First-principles data

HSE run on CV2 (P-3m1, trigonal), +5.4% [0001]/[1-100] shear strain (remark: without LO-TO splitting) finished: maximum zone-center phonon frequency (no LO-TO splitting) = 718 cm⁻¹
GGA-PBEsol run on Cu3PSe4 (P-43m, cubic), (001) in-plane biaxial strain of -0.5% (remark: without LO-TO splitting) finished: maximum zone-center phonon frequency (no LO-TO splitting) = 311 cm⁻¹
GGA-PBEsol run on MgCd3SSe3 (R3m), -1% biaxial strain in the (0001) plane (remark: without LO-TO splitting) finished: maximum zone-center phonon frequency (no LO-TO splitting) = 306 cm⁻¹
PET-OMat-S (machine-learned potential) run on CrB-type ScGa (remark: without LO-TO splitting) finished: maximum zone-center phonon frequency (no LO-TO splitting) = 234 cm⁻¹
SevenNet-0 (machine-learned potential) run on TaAuPtPd (I-4m2, tetragonal) (remark: without LO-TO splitting) finished: maximum zone-center phonon frequency (no LO-TO splitting) = 166 cm⁻¹
GGA-PBEsol run on Ca2Ge2PAs3 (C2, monoclinic) (remark: without LO-TO splitting) finished: maximum zone-center phonon frequency (no LO-TO splitting) = 379 cm⁻¹
PET-MAD-S 1.6 (machine-learned potential) run on Ga4N3P (P3m1) (remark: without LO-TO splitting) finished: maximum zone-center phonon frequency (no LO-TO splitting) = 672 cm⁻¹
GGA-PBEsol run on Hf4AgSnN2 (P-6m2, hexagonal) (remark: without LO-TO splitting) finished: maximum zone-center phonon frequency (no LO-TO splitting) = 527 cm⁻¹
PET-OMat-S (machine-learned potential) run on Ca2PdSe (R-3m, rhombohedral) (remark: without LO-TO splitting) finished: maximum zone-center phonon frequency (no LO-TO splitting) = 229 cm⁻¹
vdW-DF2 run on In2Al2AsSb3 (Pmm2, orthorhombic) (remark: without LO-TO splitting) finished: maximum zone-center phonon frequency (no LO-TO splitting) = 294 cm⁻¹
r²SCAN run on PdPtAuCu2 (Cm, monoclinic) (remark: without LO-TO splitting) finished: maximum zone-center phonon frequency (no LO-TO splitting) = 204 cm⁻¹
r2SCAN+D3(BJ) run on CuF3 (C2/m, monoclinic) (remark: without LO-TO splitting) finished: maximum zone-center phonon frequency (no LO-TO splitting) = 518 cm⁻¹
PET-OMat-S (machine-learned potential) run on Ni2Co3Pd (P-6m2, hexagonal), (11-20) in-plane biaxial strain of -1% (remark: without LO-TO splitting) finished: maximum zone-center phonon frequency (no LO-TO splitting) = 294 cm⁻¹
HSE12s run on SrTaPt (P4/nmm) (remark: without LO-TO splitting) finished: maximum zone-center phonon frequency (no LO-TO splitting) = 186 cm⁻¹
GGA-PBEsol run on ZrTi2Al4 (I4/mmm, tetragonal) (remark: without LO-TO splitting) finished: maximum zone-center phonon frequency (no LO-TO splitting) = 405 cm⁻¹
GGA-PBEsol run on Al3Ga2Sb2As3 (Cm, monoclinic), (001) in-plane biaxial strain of +1%, no out-of-plane cell relaxation (remark: without LO-TO splitting) finished: maximum zone-center phonon frequency (no LO-TO splitting) = 341 cm⁻¹
GGA-PBEsol run on K2Li2ThO4 (C2/m), -0.75% biaxial strain in the (001) plane (remark: without LO-TO splitting) finished: maximum zone-center phonon frequency (no LO-TO splitting) = 562 cm⁻¹
PET-OMAD-S+D3(BJ) (machine-learned potential) run on Cu2SnCl6 (R3, rhombohedral) (remark: without LO-TO splitting) finished: maximum zone-center phonon frequency (no LO-TO splitting) = 305 cm⁻¹
GGA-PBEsol run on MoPt (Pmma, orthorhombic) (remark: without LO-TO splitting) finished: maximum zone-center phonon frequency (no LO-TO splitting) = 227 cm⁻¹
GGA-PBEsol run on anatase HfO2, P = 12 GPa (remark: without LO-TO splitting) finished: maximum zone-center phonon frequency (no LO-TO splitting) = 714 cm⁻¹; vs lab value: HfO2 (P21/c) at ambient pressure: highest zone-centre phonon 773 cm⁻¹ (Raman scattering)
LDA run on ordered Na0.5K0.5H (R3m, rhombohedral) (remark: without LO-TO splitting) finished: maximum zone-center phonon frequency (no LO-TO splitting) = 910 cm⁻¹
r²SCAN run on NaSr2LaSe4 (P2/m, monoclinic) (remark: without LO-TO splitting) finished: maximum zone-center phonon frequency (no LO-TO splitting) = 179 cm⁻¹
GGA-PBEsol run on VAu (Pmma, orthorhombic) (remark: without LO-TO splitting) finished: maximum zone-center phonon frequency (no LO-TO splitting) = 245 cm⁻¹
MACE-MPA-0 (machine-learned potential) run on CaZrIr2 (P4/mmm, tetragonal), (001) in-plane biaxial strain of -3% (remark: without LO-TO splitting) finished: maximum zone-center phonon frequency (no LO-TO splitting) = 235 cm⁻¹